Calculated properties

- Fe3O4 (Fd-3m), -1.6% biaxial strain in the (110) plane: PET-OMat-S (machine-learned potential) (remark: not the ground state) mean atomic volume 11.2 Å^3/atom; vs experiment: unstrained Fe3O4 (Fd-3m): volume 10.56 Å³/atom (diffraction)
- monoclinic Sn$_{2}$CGe (No. 6): PW91 (remark: doubtful) density of states within about 0.2 eV of the Fermi energy 0.349 states/eV per atom
- monoclinic TaNbO$_{5}$ (No. 11), (001) in-plane biaxial strain of -1.5%: PBE (remark: doubtful) harmonic average of the effective mass of holes over crystal directions 2.109 m_e
- cubic BaF$_{2}$ (No. 225), using the SrF$_{2}$ cell parameters: HSE06@PBE theoretical band gap 9.52 eV; vs experiment: unstrained BaF2 (fluorite, Fm-3m): band gap 10.59 eV (low temperature)
- orthorhombic ScInN$_{2}$ (No. 25): MACE-MPA-0 (machine-learned potential) mean atomic volume 12.2 Å^3/atom
- rutile-type ZrO$_{2}$: LDA theoretical direct band gap 3.437 eV; vs experiment: ZrO2 (monoclinic, P21/c): smallest direct gap 5.3 eV (electron energy loss spectroscopy)
- monoclinic WMoSi$_{4}$ (No. 12): PET-MAD-S 1.6 (machine-learned potential) mean atomic volume 13.3 Å^3/atom
- trigonal GeSi$_{5}$ (No. 156): LDA stiffness matrix element C33 196.1 GPa, stiffness matrix element C44 58.43 GPa, isotropic Poisson ratio (VRH) 0.219, theoretical Vickers hardness (H$_{v}$, empirical model) 9.729 GPa, isotropic aggregate V$_{P}$ 7.773 km s⁻¹, S-wave velocity of the polycrystalline material 4.663 km s⁻¹